{"formula": "Mg6SnZnO8", "sg": "C2/m, #12", "xc": "MACE-MPA-0 (machine-learned potential)", "formation energy [eV/atom]": -2.31}
{"formula": "W2MoS3Se3", "sg": "Cm, #8", "xc": "PBE+D3(BJ)", "formation energy [eV/atom]": -0.79}
{"formula": "cubic barium titanium oxide", "sg": "Pm-3m, #221", "xc": "PBE", "formation energy [eV/atom]": -3.09, "experiment": "BaTiO3 (P4mm): formation enthalpy -3.4405 eV/atom (298 K)"}
{"formula": "MoPt2-type VPt2", "xc": "r2SCAN", "remark": "doubtful: it includes the strain energy of another functional's geometry", "formation energy [eV/atom]": -0.60, "experiment": "formation enthalpy -111.6 kJ/mol (direct synthesis calorimetry at 1473 K)"}
{"formula": "Sn2Si3C2Ge3", "sg": "R3m", "xc": "LDA", "remark": "doubtful: it includes the strain energy of another functional's geometry", "formation energy [eV/atom]": 0.49}
{"formula": "ordered Sb2Se1.25S1.75", "sg": "Pm, #6", "xc": "r2SCAN+rVV10", "remark": "doubtful: it includes the strain energy of another functional's geometry", "formation energy [eV/atom]": -0.33}
{"formula": "Cu2MnNiAs2", "sg": "P21/m", "xc": "LDA", "remark": "doubtful: it includes the strain energy of another functional's geometry", "formation energy [eV/atom]": 0.07}
{"formula": "Cu6Te2SSe3", "sg": "P3m1, #156", "xc": "PBEsol", "formation energy [eV/atom]": -0.08}